Calculated properties

## rhombohedral Sr3V2O8 (strontium orthovanadate) (#166)
r²SCAN results
volume per atom: 14 Å3/atom
expt.: volume 14.10 Å³/atom (diffraction)

## monoclinic AgCuGa2Te3S (#8)
r²SCAN results
volume per atom: 26 Å3/atom

## Cd3Ga3Bi3SeS2 (Cm)
SevenNet-0 (machine-learned potential) results
volume per atom: 31 Å3/atom

## hexagonal GaBNAs (#187), at p = 0.5 GPa
r2SCAN+D3(BJ) results
volume per atom: 16 Å3/atom

## rhombohedral KYSe2 (#160)
SG4 results
volume per atom: 28 Å3/atom

## VMnAl (I4mm)
MACE-MPA-0 (machine-learned potential) results
volume per atom: 13 Å3/atom

## rhombohedral BaLa2HfO6 (#146)
GGA-PBEsol results
volume per atom: 17 Å3/atom

## tetragonal Pb3Sn2SeTe4 (#107), +2.4% axial strain in the [100] direction
r²SCAN results
volume per atom: 33 Å3/atom

## Ta4AuSiC2 (P-6m2)
PET-MAD-S 1.6 (machine-learned potential) results
volume per atom: 14 Å3/atom

## HgCdSSe (Pmm2)
r²SCAN results
volume per atom: 28 Å3/atom

## tetragonal Pt3Ni2Cd (#123)
MS0 results
remark: doubtful
volume per atom: 14 Å3/atom

## ZnIn2TiO6 (R3), -1.5% uniaxial strain along [0001]
SCAN+rVV10 results
volume per atom: 11 Å3/atom

## B4AsN3 (P-43m)
HSE results
volume per atom: 8 Å3/atom

## orthorhombic CoAu2CuSn2 (#71), +0.75% axial strain in the [100] direction
GGA-PBEsol results
remark: not the ground state
volume per atom: 17 Å3/atom

## rutile tin dioxide, +1.2% equibiaxial strain in (110)
rigid-ion Morse (force field) results
volume per atom: 12 Å3/atom
expt.: unstrained SnO2 (P42/mnm): volume 11.92 Å³/atom (diffraction)

## tetragonal Bi2OS2 (#129), -3% equibiaxial strain in (110)
r2SCAN+D3(BJ) results
volume per atom: 21 Å3/atom

## orthorhombic SrMn2P2 (#69)
r²SCAN results
remark: doubtful
volume per atom: 17 Å3/atom

## Co2PtNiAlSi (I212121), -1.5% biaxial strain in the (100) plane
r²SCAN results
volume per atom: 13 Å3/atom

## LuAgSSe (R-3m)
N12 results
volume per atom: 22 Å3/atom

## tetragonal ordered MgSe0.5S0.5 (#123), (1,1) superlattice
PET-OMat-S (machine-learned potential) results
volume per atom: 19 Å3/atom

## monoclinic MgMn3SeTe3 (#5)
AM05 results
volume per atom: 29 Å3/atom

## tetragonal TiSiC2 (#115), at p = 6 GPa
GGA-PBEsol results
volume per atom: 11 Å3/atom

## hexagonal KInGe (#187)
PBEsol+D3(BJ) results
volume per atom: 30 Å3/atom

## Co2NiAl3 (C2/m), -1.5% biaxial strain in the (001) plane
BEEF-vdW results
volume per atom: 12 Å3/atom